Calculated properties

Crystal	Space group	Case	measured	Method	Remark	Result
BiCaSbF8	No. 8	-	-	TM	-	orientationally averaged effective hole mass (harmonic average) 2.146 m0
Cd2ZnO3	No. 36	-	-	HSE06 hybrid DFT	-	heat of formation -1.20 eV per atom
post-perovskite SnCaO3	-	under uniaxial strain of +1% in the [100] direction	unstrained SnCaO3 (perovskite, Pnma): static permittivity = 14 (ceramic, 293 K, at 1 MHz)	DFT (PBEsol)	-	static k value 14.0
Al5Ag	No. 47	-	-	r2SCAN meta-GGA	-	frequency of the lowest Γ-point optical mode (negative values denote imaginary frequencies) 84.79 cm⁻¹
BiCuHfS4	Imma	-	-	r²SCAN+D3(BJ)-ATM	-	computed minimum direct band gap 0.794 eV
HfMgN2	No. 141	-	-	r2SCAN meta-GGA	without LO-TO splitting	maximum zone-center phonon frequency (no LO-TO splitting) 584 cm⁻¹
CuAgHf4	No. 123	-	-	vdW-DF-cx	-	density of electronic states g(E) within roughly 0.4 eV on either side of the Fermi level 0.575 states/eV per atom
TaIrSi	F-43m	-	-	DFT (PBEsol)	-	heat of formation -0.73 eV per atom
Al3Cu3Se4S2	No. 8	-	-	DFT (PBEsol)	-	transverse elastic wave velocity in the polycrystal 2.276 km s⁻¹; Debye temperature (elastic) 279.3 K
Cr2Ti	No. 227	+1.5% isotropic strain within the (001) plane	unstrained Cr2Ti (P63/mmc): volume = 14.05 Å³/atom (diffraction)	OFR2	-	volume 13.1 Å^3/atom
Zn4Be4S5Se3	No. 156	-	-	DFT (PBEsol)	-	K_0 80 GPa
Zn3V	No. 221	-	-	r²SCAN+D3(BJ)-ATM	-	heat of formation -0.08 eV per atom
Cd3Mg3Se2Te4	No. 156	-0.5% isotropic strain within the (0001) plane	-	DFT (PBEsol)	-	computed minimum direct band gap 0.888 eV
WTiNbSi6	No. 3	-	-	r2SCAN meta-GGA	-	average distance from the Nb site to its 10 nearest neighbors 2.672 Å
CsBrF2	No. 166	biaxially strained by +1.5% in the (0001) plane, cell otherwise fixed	-	r²SCAN+D3(BJ)	-	computed bandgap energy 3.55 eV
Ga2In3P3Sb2	No. 160	uniaxial strain ∥ [1-100]: +3%, transverse dimensions constant	-	r2SCAN meta-GGA	-	elastic strain energy 7.211 meV per atom; σ_uniaxial (tensile > 0) 2.759 GPa